Simulation summary

Calculations on WSiC2 (space group P-4m2) with revPBE (remark: doubtful: it includes the strain energy of another functional's geometry) yield a ΔEf of 0.28 eV per atom.
Calculations on CdHgSeTe (space group R3m) with DFT-PBEsol yield a calculated band gap of 0.00 eV.
Calculations on half-Heusler LuPdSb with PET-OMat-S (machine-learned potential) yield a vL (polycrystal) of 3.995 km s⁻¹, an aggregate shear-wave velocity VS of 2.200 km s⁻¹ and a Debye temperature derived from elastic moduli of 256.4 K.
Calculations on bcc tantalum metal with DFT-PBE yield a ν_VRH of 0.352, a vL (polycrystal) of 4.144 km s⁻¹, an aggregate shear-wave velocity VS of 1.981 km s⁻¹ and a Debye temperature derived from elastic moduli of 252.0 K. As measured, it has a Poisson's ratio of 0.34 (polycrystal, 295 K), a longitudinal speed of sound of 4100 m/s (bcc), a transverse speed of sound of 2090 m/s (isotropic, derived from tabulated elastic moduli) and a Debye temperature of 245 K (bcc, 298 K).